DFT results

[DFT-LDA] Hf2Zr4Ga3O3 in P1: density of electronic states g(E) within roughly 0.4 eV on either side of the Fermi level = 0.664 states/eV per atom
[DFT (PBEsol)] SrAg6F8 in R-3, +3% uniaxial strain along [1-100]: volume per atom = 15.3 Å³ per atom
[DFT (PBEsol)] Rh2CuSn in Fm-3m, on the lattice of Rh2CuGe (remark: without LO-TO splitting): maximum zone-center phonon frequency (no LO-TO splitting) = 268 cm-1
[r2SCAN+SOC] Ag₂HgSiSTe₃ in Cm, no. 8: volume per atom = 29.4 Å³ per atom
[PET-OMat-S (machine-learned potential)] VRh₂Ga in Fm3̄m, no. 225 (remark: without LO-TO splitting): maximum zone-center phonon frequency (no LO-TO splitting) = 196 cm-1
[MACE-MPA-0 (machine-learned potential)] Mg₄Zn₂GeO₈ in I4/mmm, no. 139: enthalpy of formation = -2.28 eV atom⁻¹
[DFT (PBEsol)] RhAl in P4/mmm, no. 123, on the lattice of AgAl: density of electronic states g(E) within roughly 0.2 eV on either side of the Fermi level = 0.591 states/eV per atom, average vF = 5.616 10⁵ m/s, orientationally averaged unscreened plasma frequency = 6.384 eV, intraband plasma frequency ωp (E ∥ ab) = 5.556 eV, ωp ∥ c = 7.779 eV, direction-averaged ρλ = 8.746 10⁻¹⁶ Ω m²
[HISS] B₂AsP in Cm, no. 8: highest phonon frequency at q = 0 for the cell used in the calculation = 818.9 cm-1, mixing energy relative to BAs and BP in the P63mc structure = 16.33 meV atom⁻¹
[HSE06+D3(BJ)] AuAsCO in P2₁/m, no. 11, on the lattice of AgAsCO (remark: without LO-TO splitting): maximum zone-center phonon frequency (no LO-TO splitting) = 2046 cm-1
[r2SCAN meta-GGA] Al₂Te₄Se in I4/m, no. 87: CBM effective mass = 0.47 m_0
[optB86b-vdW] HfSiO₄ in P4/nbm, no. 125: volume per atom = 9.6 Å³ per atom; vs experimental value: HfSiO4 (I41/amd): volume = 10.73 Å³/atom (diffraction)
[optB88-vdW+SOC] Cr₂FeAl in Pmmm, no. 47, -1.2% biaxial strain in the (001) plane: theoretical bandgap energy = 0.00 eV